ordered Sc0.75Ga0.25N (space group #65) by r²SCAN+SOC (remark: without LO-TO splitting) => top zone-centre optical mode 681 cm⁻¹
hcp Ru (space group P63/mmc), +2.25% biaxial strain in the (0001) plane by PBEsol (remark: without LO-TO splitting) => top zone-centre optical mode 271 cm⁻¹
MoZrN2 (space group #164) by PBEsol (remark: without LO-TO splitting) => top zone-centre optical mode 573 cm⁻¹
Co3NiNb2 (space group #194) by PET-OMat-S (machine-learned potential) (remark: without LO-TO splitting) => top zone-centre optical mode 355 cm⁻¹
ordered Ge0.625Si0.375 (space group #156), ε = +3.6% along [1-100], all other strain components zero by PBEsol (remark: without LO-TO splitting) => top zone-centre optical mode 452 cm⁻¹
Nb3Zr2CN4 (space group #71) by MACE-MPA-0 (machine-learned potential) (remark: without LO-TO splitting) => top zone-centre optical mode 554 cm⁻¹
hexagonal cadmium telluride, under biaxial strain of +1% in the (0001) plane by SevenNet-0 (machine-learned potential) (remark: without LO-TO splitting) => top zone-centre optical mode 127 cm⁻¹; vs experiment: unstrained CdTe (F-43m): highest zone-centre phonon = 141 cm⁻¹ (Raman scattering)
Mo5Ti3 (space group #12) by EAM (force field) (remark: without LO-TO splitting) => top zone-centre optical mode 309 cm⁻¹